Compound & Symmetry & Theory & Remark & Average volume per atom [Å³/atom] & experimental value \\
\hline
GaNaSi & #194 & GGA-PBEsol & - & 22.3 & - \\
LaB$_4$C$_4$ & #187 & WC & - & 12.8 & - \\
Ta$_3$As & #82 & PET-MAD-S 1.6 (machine-learned potential) & - & 17.1 & Ta3As (C2/c): volume 17.00 Å³/atom (diffraction) \\
Cu8Ti2Pt & C2/m & PET-OMat-S (machine-learned potential) & - & 13.0 & - \\
Pt$_4$Rh & #87 & r²SCAN & - & 15.0 & - \\
Ni$_3$Co$_4$Fe & #6 & r²SCAN & - & 10.8 & - \\
AlKS$_2$ & #15 & GGA-PBEsol & - & 26.1 & - \\
Ba2CuO3 & C2/m & GGA-PBEsol & doubtful: it relaxed to a cell whose proportions differ from the given one's by over 8% & 16.6 & - \\
AuPt$_2$Ca$_3$ & #65 & GGA-PBEsol & - & 21.1 & - \\
In$_8$Au$_3$Ag & #89 & HSE & - & 22.4 & - \\
HfZr2Ag & P4/mmm & SevenNet-l3i5 (machine-learned potential) & - & 21.7 & - \\
Sn$_6$AuNi$_3$ & #166 & MACE-MPA-0 (machine-learned potential) & - & 20.6 & - \\